DFT results

Ti2InN (space group R-3m) was studied in DFT-r2SCAN, where its density of states within about 0.2 eV of the Fermi level equals 0.598 states/eV per atom, its mean Fermi velocity equals 2.625 10⁵ m/s, its Drude plasma energy (mean over directions) equals 3.362 eV, its Drude plasma energy (along c) equals 3.593 eV and its resistivity times mean free path, ρλ (along c) equals 13.58 10⁻¹⁶ Ω m².
Within DFT-PBEsol, Sc3Co2Ga (space group P4/mmm) (-2.4% uniaxial strain along [001]) is found to have a lowest optical phonon at the zone centre (negative if imaginary) of 96.63 cm⁻¹.
Within r²SCAN+D3(BJ), InGa3Te2S2 (space group P3m1) (+2.25% shear strain between [1-100] and [11-20]) is found to have a lowest optical phonon at the zone centre (negative if imaginary) of 19.20 cm⁻¹.
Within DFT-PBEsol, Mg$_{2}$GaGe (space group Amm2, #38) (remark: without LO-TO splitting) is found to have a top optical phonon of 278 cm-1.
Within DFT-PBEsol, Y$_{2}$Sc$_{3}$N$_{5}$ (space group C2/m, #12) is found to have a lowest optical phonon at the zone centre (negative if imaginary) of 129.4 cm⁻¹.
Within MACE-MPA-0+D3(BJ) (machine-learned potential), ZnSbSe$_{2}$S (space group P-1, #2) is found to have a volume of 24.3 Å³/atom.
Within MS-B86bl, Ti$_{2}$MoAl$_{5}$ (space group Pmm2, #25) is found to have a theoretical band gap of 0.00 eV.
Mo$_{2}$RhCu (space group Pmmm, #47) was studied in DFT-r2SCAN, where its density of states within about 0.2 eV of the Fermi level equals 0.657 states/eV per atom, its mean Fermi velocity equals 4.559 10⁵ m/s, its shear modulus (Hill average) equals 101.5 GPa, its Young's modulus (Hill average) equals 268.7 GPa, its Poisson's ratio (Hill average) equals 0.324 and its longitudinal speed of sound in a polycrystal equals 6.075 km/s.
Within DFT-HSE06, BeZn$_{4}$SeTe$_{4}$ (space group Imm2, #44) (under biaxial strain of +0.75% in the (001) plane) is found to have a theoretical band gap of 2.32 eV.
Within MACE-MPA-0 (machine-learned potential), Bi$_{2}$In$_{2}$S$_{5}$O (space group P1, #1) is found to have a bulk modulus of 48 GPa.
AgTlSe$_{2}$ (space group R-3m, #166) (under biaxial strain of +1.2% in the (11-20) plane) was studied in DFT-PBEsol, where its volume equals 22.8 Å³/atom. As measured, unstrained AgTlSe2 (P-31m) has a volume of 28.01 Å³/atom (diffraction).
MgHg$_{2}$Zn$_{2}$Te$_{5}$ (space group I-4m2, #119) was studied in vdW-DF-C09, where its mean electron mass equals 0.05 m_e.
Cs2RbAsF6 (space group Fm-3m) was studied in DFT-r2SCAN, where its volume equals 20.9 Å³/atom.
aluminum monotelluride (space group Fm-3m, #225) was studied in DFT-PBEsol, where its volume equals 24.3 Å³/atom.
Y$_{2}$SnSe$_{4}$ (space group C2/m, #12) was studied in DFT-HSE06, where its theoretical smallest direct gap equals 1.898 eV.
silver gallium telluride (space group I-42d, #122) (uniaxial [110] strain of -1.5%) was studied in MACE-MPA-0 (machine-learned potential), where its volume equals 31.6 Å³/atom. In experiments on unstrained AgGaTe2 (I-42d), the volume is 29.51 Å³/atom (diffraction).